Computed values

We ran Stillinger-Weber (force field) on ordered CdS0.5Se0.5 (space group R3m, no. 160) (remark: without LO-TO splitting) and found that its highest Γ-point phonon frequency is 363 cm⁻¹.
When CuPt-type In0.5Ga0.5P (constrained to the InAlP2 lattice) is calculated with revPBE, the harmonic average of the effective mass of holes over crystal directions is 0.189 m0.
When an ultrathin sheet of ordered InSe0.5S0.5 (in-plane εxx = εyy = -2%) is calculated with GGA-PBEsol (remark: doubtful), the CBM depth below vacuum is 4.56 eV.
We ran GGA-PBE on Cu2AsBr (space group P3m1, no. 156) ([11-20] axis strained uniaxially by -3%) and found that its density of electronic states g(E) within roughly 0.2 eV on either side of the Fermi level is 0.373 states/eV per atom, its mean Fermi speed is 4.831 10⁵ m/s, its strain-induced change in total energy is 1.142 meV per atom and its σ_uniaxial (tensile > 0) is -0.608 GPa.
When InAl5P2As4 (space group Pmm2, no. 25) (biaxially strained by -2.4% in the (010) plane) is calculated with GGA-PBEsol, the distance from In to its farthest first-shell neighbor is 2.558 Å and the strain along the (010) plane normal is 1.771 %.
We ran GGA-PBEsol on B3 MgS and found that its V/N is 22.5 Å³ per atom. When MgS (Fm-3m) is measured, the volume is 17.61 Å³/atom (diffraction).
We ran GGA-PBE on SnZnO2 (tin zinc oxide) (space group P4/nmm, no. 129) (remark: doubtful: it includes the strain energy of another functional's geometry) and found that its ΔEf is -1.18 eV per atom.
When 1T-PtSe2 (space group P-3m1) is calculated with DFT-LDA, the density of electronic states g(E) within roughly 0.2 eV on either side of the Fermi level is 0.258 states/eV per atom.
We ran GGA-PBE on intermetallic Hf4Tl3 (space group P6/mmm, no. 191) and found that its density of electronic states g(E) within roughly 0.2 eV on either side of the Fermi level is 0.284 states/eV per atom.
We ran PET-OMat-S (machine-learned potential) on KEuHfMoO6 (space group F-43m, no. 216) (remark: without LO-TO splitting) and found that its highest Γ-point phonon frequency is 728 cm⁻¹.
We ran SevenNet-0 (machine-learned potential) on Nb2SeC (space group Imm2, no. 44) (remark: doubtful: it relaxed to a cell whose proportions differ from the given one's by over 8%) and found that its minimum optical phonon frequency ω_min at the Γ point (imaginary modes negative) is 78.45 cm⁻¹.
We ran GGA-PBEsol on ordered Mg0.5Zn0.5HfO3 (space group R3, no. 146) (remark: doubtful) and found that its unit cell dimension c is 14.05 Å.
When ordered CdS0.75Se0.25 (space group Cm, no. 8) ((001) biaxial strain, ε∥ = -4.5%, ε⊥ = 0) is calculated with Stillinger-Weber (force field), the strain-induced change in total energy is 49.57 meV per atom and the mean in-plane stress σ∥ (positive = tensile) is -7.485 GPa.
When Cd2LaTaN4 (cadmium lanthanum tantalum nitride) (space group I-4m2, no. 119) (under an applied pressure of 6 GPa) is calculated with GGA-PBEsol, the volume change is -3.709 %.
We ran PET-MAD-S 1.6 (machine-learned potential) on ordered Hf0.5Ti0.5WMo (space group Imm2, no. 44) (remark: without LO-TO splitting) and found that its highest Γ-point phonon frequency is 327 cm⁻¹.
When ordered Sn0.25Ge0.5Si0.25O2 (space group P2, no. 3) is calculated with DFT-LDA (remark: doubtful: it includes the strain energy of another functional's geometry), the ΔEf is -2.21 eV per atom.